DFT results

r2SCAN predicts that F_i× in MgY2S4 in Cmc2_1 (42 atoms/cell) has a calculated largest E_g near the Fermi energy of 1.782 eV and a calculated ε(lowest unoccupied) − ε(highest occupied) of 0.000 eV. Measurements on undoped MgY2S4 (phase not stated) find a band gap of 2.38 eV (monoclinic). HSE06 predicts that MgCd3S3Se in Pm has a calculated largest E_g near the Fermi energy of 2.236 eV and a calculated ε(lowest unoccupied) − ε(highest occupied) of 2.236 eV. DD-RSH-CAM gives a neutral H interstitial in Zn2CdTe3 in Cmc21 (36-atom cell) (remark: doubtful) a calculated largest E_g near the Fermi energy of 1.002 eV. HSE06 predicts that F_O in La3YO6 in P-6m2 (1 out of 18) has a calculated largest E_g near the Fermi energy of 2.768 eV and a calculated ε(lowest unoccupied) − ε(highest occupied) of 0.000 eV. ωB97X predicts that S_O (site 3 of 4) in K6CuSi2O8 in P-1 (S doping level: 4.17%) (remark: doubtful) has a calculated largest E_g near the Fermi energy of 8.246 eV, a calculated ε(lowest unoccupied) − ε(highest occupied) of 8.246 eV, a net magnetic moment of the simulation cell (spin only) of 1 μ_B and a largest single-site spin moment (m_max) of 0.657 μ_B. MS0 predicts that Li_i× in CuBi3O6 in P2/m (40 atoms/cell) (remark: doubtful) has a calculated largest E_g near the Fermi energy of 0.869 eV. r2SCAN+D3(BJ) predicts that Sc_Zr (next to 6 S) in Hf3Zr2S6Se4 in P3m1 (1 out of 6) (remark: doubtful) has a calculated largest E_g near the Fermi energy of 0.641 eV. WC predicts that Lu_Ba in Ba2LaRuO6 in P-1 (Lu doping level: 25%) (remark: not the ground state) has a calculated largest E_g near the Fermi energy of 1.635 eV and a calculated ε(lowest unoccupied) − ε(highest occupied) of 0.000 eV. DD-r2SCANH gives Se_S in MoSTe in Pnma (1 out of 8) a calculated largest E_g near the Fermi energy of 1.222 eV and a calculated ε(lowest unoccupied) − ε(highest occupied) of 1.222 eV. HSE06 predicts that AgNb3O8 in Cm has a calculated largest E_g near the Fermi energy of 3.591 eV and a calculated ε(lowest unoccupied) − ε(highest occupied) of 3.591 eV. HSE06 predicts that Zn substituting for Cd in CdInSbSe in R3m (1 in 7) has a calculated largest E_g near the Fermi energy of 0.377 eV and a calculated ε(lowest unoccupied) − ε(highest occupied) of 0.377 eV. HSE06 gives Lu_W in alpha-WO3 in P4/nmm (1 out of 8) a calculated largest E_g near the Fermi energy of 1.707 eV, a calculated ε(lowest unoccupied) − ε(highest occupied) of 0.000 eV, a net magnetic moment of the simulation cell (spin only) of 2.997 μ_B and a largest single-site spin moment (m_max) of 1.201 μ_B. Experimentally, undoped WO3 (P21/c) has a band gap of 2.6 eV (bulk). HSE06 gives As_Ta (site 2 of 2) in BiTaO4 in P-1 (As doping level: 25%) a calculated largest E_g near the Fermi energy of 4.309 eV and a calculated ε(lowest unoccupied) − ε(highest occupied) of 4.309 eV. Measurements on undoped BiTaO4 (P-1) find a band gap of 2.77 eV (powder, UV-visible diffuse reflectance). GW (G₀W₀@r2SCAN) gives HfWO5 in Cc a calculated largest E_g near the Fermi energy of 3.956 eV and a calculated ε(lowest unoccupied) − ε(highest occupied) of 3.956 eV. TASK gives Ag substituting for Hg (site 1 of 3) in CrHg5O6 in C2/c (1 in 10) a calculated largest E_g near the Fermi energy of 0.389 eV and a calculated ε(lowest unoccupied) − ε(highest occupied) of 0.389 eV. HSE06 predicts that Na substituting for Li in LiFeSiO4 in Pc (1 in 4) has a calculated largest E_g near the Fermi energy of 4.269 eV, a calculated ε(lowest unoccupied) − ε(highest occupied) of 4.269 eV, a net magnetic moment of the simulation cell (spin only) of 20 μ_B and a largest single-site spin moment (m_max) of 4.013 μ_B. r2SCAN+rVV10+SOC predicts that In_Cd (next to 2 S and 2 Se) in Cd4S3Se in P-4m2 (1 out of 16) has a calculated largest E_g near the Fermi energy of 1.155 eV and a calculated ε(lowest unoccupied) − ε(highest occupied) of 0.000 eV. r2SCAN gives Nb_W in triclinic CuWO4 in P-1 (1 out of 4) (remark: not the ground state) a calculated largest E_g near the Fermi energy of 1.179 eV and a calculated ε(lowest unoccupied) − ε(highest occupied) of 0.124 eV. When CuWO4 (P-1) is measured, the optical gap is 2.3 eV (from a fit that assumes an indirect gap, at room temperature, by optical absorption, on a single crystal). PBEsol predicts that Ti_i× in Ba2TiSnO6 in Fm-3m (40 atoms/cell) has a calculated largest E_g near the Fermi energy of 1.310 eV and a calculated ε(lowest unoccupied) − ε(highest occupied) of 0.030 eV. LDA predicts that P substituting for S (site 6 of 8) in CdZn7S8 in Pm (1 in 16) has a calculated largest E_g near the Fermi energy of 1.224 eV and a calculated ε(lowest unoccupied) − ε(highest occupied) of 0.000 eV. PBEsol gives Te_Br (site 4 of 5) in Y6NiBr10 in P-1 (1 out of 20) (remark: doubtful) a calculated largest E_g near the Fermi energy of 0.301 eV. HSE06 gives Ru_W (4-fold site) in La2W3O12 in C2/c (1 out of 6) a calculated largest E_g near the Fermi energy of 2.538 eV, a calculated ε(lowest unoccupied) − ε(highest occupied) of 2.538 eV and a net magnetic moment of the simulation cell (spin only) of 2 μ_B. rVV10 gives a neutral Li interstitial in V3O7 in Pmmn (40-atom cell) a calculated largest E_g near the Fermi energy of 1.513 eV and a calculated ε(lowest unoccupied) − ε(highest occupied) of 0.000 eV. HSE06 gives Al_Hg in BeHg3Te4 in P-43m (1 out of 12) a calculated largest E_g near the Fermi energy of 0.831 eV and a calculated ε(lowest unoccupied) − ε(highest occupied) of 0.000 eV.